Computed values

When NaBiB2O6 (space group Pa-3) is calculated with r2SCAN meta-GGA, the formation energy is -1.84 eV/atom. We ran r2SCAN+U on Cr2CsF11 (space group I222) and found that its largest atomic moment is 0.85 μB, its magnetisation is 0.00 T and its lead of parallel spins over the best other order is -1 meV per magnetic atom. When a neutral lithium vacancy in Zn2LiBO4 (space group I-42m) is calculated with r2SCAN meta-GGA, the energy of a vacancy of the least electronegative element is 4.47 eV and the change of the net moment by a vacancy is 0.00 μB. We ran r2SCAN+U on NiO (space group R3m) and found that its density is 6.75 g/cm³ and its energy above competing phases is 33 meV/atom. In the lab, NiO (Fm-3m) shows a density of 6.8 g/cm³ (theoretical density). When V3Li5Te7O30 (space group P1) is calculated with r2SCAN+U, the volume is 10.6 Å³/atom. When γ-InSe (space group R3m) is calculated with DD-RSH-CAM with spin-orbit coupling, the calculated band gap is 1.44 eV. As measured, it has a band gap of 1.26 eV (300 K, Photoluminescence). When Ti3MoAl2 (space group I4/mmm) is calculated with r2SCAN meta-GGA, the shear modulus is 66 GPa and the Young's modulus is 172 GPa. When CsTl2F3 (space group P31) is calculated with r2SCAN meta-GGA, the magnetic moment is 0.00 μB/atom. We ran r2SCANh on CaSrBaP2 (space group P21/m) and found that its calculated least direct gap is 2.31 eV, its density is 3.33 g/cm³ and its energy above competing phases is 5 meV/atom. We ran r2SCAN meta-GGA on Al4TiSc (space group F-43m) and found that its formation energy is -0.45 eV/atom. When Cr3Ba2As2O2 (space group I4/mmm) is calculated with r2SCAN meta-GGA, the largest atomic moment is 3.13 μB, the magnetisation is 0.00 T and the size of the spin polarisation at Fermi level is 0.0 %. As measured, Cr3Ba2As2O2 (I4/mmm) has an ordered moment of 3.3 μB (for Cr, neutron powder diffraction). When FeMnB (space group P4/mbm) (nonmagnetic calculation) is calculated with r2SCAN meta-GGA, the bulk modulus is 344 GPa.